compound; symmetry; case; observed; method; remark; result
ordered K0.5Na0.5GaO2; C2221; -; -; HSE06; -; energy of formation -1.9 eV/atom
Zr5Ga2C3; R-3m; Cu in dilute solid solution; -; r2SCAN; -; change of volume by one atom of Cu -1.1 Å³
Mg3Mn2Te5; Imm2; -; -; r2SCAN; -; volume 33 Å³/atom
Ir3PtGaGe3; Pm; -; -; r2SCAN; -; volume 16 Å³/atom
HfV2O7; Pa-3; -; HfV2O7 (Pa-3): Young's modulus = 73 GPa (film, nanoindentation); r2SCAN; -; "shear modulus 34 GPa; Young's modulus 89 GPa"
SrNd2Al2O7; I4/mmm; -; -; HSE06; 4f levels left out; "calculated least direct gap 5.18 eV; calculated band gap with spin-orbit coupling 4.81 eV"
K2CaSnSe4; I-42m; -; -; r2SCAN+rVV10; -; volume 29 Å³/atom
Zn2NiO4; Cmmm; -; -; r2SCAN; -; volume 10 Å³/atom